Simulation summary

We ran HSE06 on Rb₂TeO₃ (P321) (under biaxial strain of -1.5% in the (0001) plane) and found that its calculated energy gap is 4.79 eV.

When barium copper oxide (BaCu₂O₂) (I4₁/amd) (+4.5% shear deformation between [100] and [001]) is calculated with r2SCAN, the calculated energy gap is 1.55 eV.

When orthorhombic perovskite SrZrO₃ (Pnma) (under biaxial strain of +1% in the (001) plane) is calculated with r2SCAN+D3(BJ)-ATM+SOC, the calculated energy gap is 4.23 eV.

We ran DD-r2SCANH on Cs₃FI₂ (P-3m1) and found that its calculated energy gap is 6.35 eV.

When LaScCu₂O₂Te₂ (P4mm) (lattice fixed to that of YScCu₂O₂Te₂) is calculated with TASK, the calculated energy gap is 1.11 eV.

We ran PBEsol on In₂GaAsSb₂ (P3m1) (under biaxial strain of +0.75% in the (0001) plane) and found that its calculated energy gap is 0.00 eV.

When TaRe3S4Se4 (P3m1) is calculated with HSE06+D3(BJ), the calculated energy gap is 0.00 eV.

When LaSeF (R-3m) (lattice fixed to that of LaSF) is calculated with r2SCAN, the calculated energy gap is 2.84 eV. In experiments on unstrained LaSeF (P4/nmm), the band gap is 2.2 eV.

When the Hf-Pd-Au compound HfPd₄Au (F-43m) is calculated with vdW-DF-C09, the calculated energy gap is 0.00 eV.

We ran LDA on Pb₃CdSeTe₃ (Amm2) (remark: doubtful: the gap is so narrow that the bands may be crossed or inverted) and found that its calculated energy gap is 0.12 eV.

We ran HSE06+D3(BJ) on tin tungsten sulfide (SnWS₄) (R3m) and found that its calculated energy gap is 0.52 eV.

We ran HSE06 on Sr₂CuInO₃S (P4/nmm) (under biaxial strain of -0.8% in the (001) plane) and found that its calculated energy gap is 2.03 eV. Measurements on unstrained Sr2CuInO3S (P4/nmm) find a band gap of 2.29 eV (powder, diffuse reflectance).